compound	symmetry	case	functional	remark	result	measured
ZrSnS₄ (zirconium tin sulfide)	#10	uniaxial [001] strain of -1%	LDA	-	lowest zone-centre optic mode frequency (negative when imaginary) 45.04 cm⁻¹	-
hexagonal close-packed lutecium	-	under biaxial strain of +2% in the (0001) plane	r2SCAN	-	volume 30 A^3/atom	unstrained Lu (P63/mmc): volume = 29.69 Å³/atom (diffraction)
VSbCl	P3m1	on the lattice of TaSbCl	vdW-DF-cx	-	magnetic moment per atom 0.3 μB per atom	-
orthorhombic sodium tantalum oxide	#62	-	LDA	-	theoretical minimum vertical band gap 2.671 eV	band gap = 4.0 eV (orthorhombic perovskite)
Ti₃Ni₄ intermetallic	#148	-	r2SCAN	-	volume 13 A^3/atom	volume = 13.03 Å³/atom (293 K, diffraction)
K₂MgHfO₄ (potassium magnesium hafnium oxide)	#12	-	PBE	-	hole eff. mass (directional harmonic avg.) 2.063 m0	-
GeTiO₄	#149	(0001) plane strained biaxially by +1%, remaining dimensions unchanged	AM05	doubtful	hole eff. mass (directional harmonic avg.) 2.386 m0	-
B2 nickel monoaluminide	-	uniaxial [001] strain of -0.8%	PBEsol	-	volume 12 A^3/atom	unstrained NiAl (Pm-3m): volume = 11.96 Å³/atom (diffraction)